DFT results

Mn4Ni3Pd (space group Im-3m) | DFT (LDA) | unit-cell edge length a: 5.717 angstrom | density: 8.928 g/cc | nearest-neighbor distance averaged over all atoms: 2.475 angstrom | smallest first-neighbour distance of nickel: 2.475 angstrom | maximum first-shell Ni–neighbour separation r_max: 2.475 angstrom
B2 RuAl (space group Pm-3m), +2.4% biaxial strain in the (001) plane | MACE-MPA-0 (machine-learned potential) | lowest optical phonon frequency at Γ (imaginary shown as negative): 257.7 1/cm
NaAuSe (space group P4/nmm), using the NaAgSe cell parameters | B3LYP (remark: doubtful: the run may have ended in a false, metastable or unconverged electronic or spin state) | calculated VBM–CBM gap: 0.00 eV
Nb2CN (space group P4/mmm), +0.5% biaxial strain in the (001) plane | DFT-PBEsol | average DOS within approximately ±0.2 eV of the Fermi level: 0.432 states/eV per atom | avg. Fermi velocity v_F: 8.013 10⁵ m/s | strain energy: 1.059 meV atom⁻¹ | mean in-plane stress σ_∥ (positive = tensile): 3.641 GPa
Hg3SSeTe (space group Imm2) | DFT (LDA) | volume per atom: 28.8 A^3/atom
WS2, free-standing 2D crystal, in-plane ε_xx = ε_yy = +1% | DFT-PBEsol | electron affinity: 3.95 eV
Al2PAs (space group R3m), using the Ga2PAs cell parameters | DFT-PBE | bulk elastic modulus: 71 GPa
MgZnO2 (space group P4/mmm), -3% biaxial strain in the (001) plane | PBE0@PBE | calculated VBM–CBM gap: 4.43 eV [measured: MgZnO2 (alloy, P63mc): band gap = 4.5 eV (film)]
TaWMo2Se8 (space group P-6m2), -2.4% (0001) biaxial strain | DFT-r2SCAN | average DOS within approximately ±0.4 eV of the Fermi level: 0.214 states/eV per atom
GaAs | LAK | volume per atom: 23.9 A^3/atom [measured: volume = 22.59 Å³/atom (diffraction)]
HgZnSTe (space group P3m1) | revPBE | bulk elastic modulus: 44 GPa
TlScS2 (space group P63/mmc), ε_biax = +2% in the (0001) plane, all other strains zero | DFT-HSE06 | calculated VBM–CBM gap: 1.45 eV [measured: unstrained TlScS2 (P63/mmc): band gap = 1.51 eV (optical)]
orthorhombic FeSe (space group Cmme), +1.5% (001) biaxial strain | r2SCAN+rVV10 | magnetic moment: 0.00 μ_B/atom
WCrN (space group P4/nmm) | DFT-PBE | formation energy per atom: -0.15 eV per atom
CuSe (space group P4/nmm), +1.6% [110] uniaxial strain | PBE+D3(BJ) | lowest optical phonon frequency at Γ (imaginary shown as negative): 105.5 1/cm
AuCuSn2 (space group R3) | RPBE | average DOS within approximately ±0.4 eV of the Fermi level: 0.386 states/eV per atom